DFT results

Yb2V2O7 pyrochlore | r2SCAN meta-GGA | max. atomic moment: 0.77 μB | saturation magnetic polarisation Js: 0.00 T | energy advantage of parallel spin alignment over the best alternative arrangement: -4 meV per magnetic atom [experiment: net moment 0.482 μB/atom (give or take 0.1, at 4.2 K, by bulk magnetic measurements)]
Ga2SnTe (I-42d) | r²SCAN+rVV10 | phonon thermal conductivity κph in the direction where it is highest, from the Boltzmann equation with r2SCAN at 300 K: 9.72 W m⁻¹ K⁻¹
CsCu3O2 (P-3m1, no. 164) | r²SCAN+U | formation enthalpy: -0.89 eV per atom
VPt8 (I4/mmm, no. 139) | r2SCAN meta-GGA | theoretical energy band gap: 0.00 eV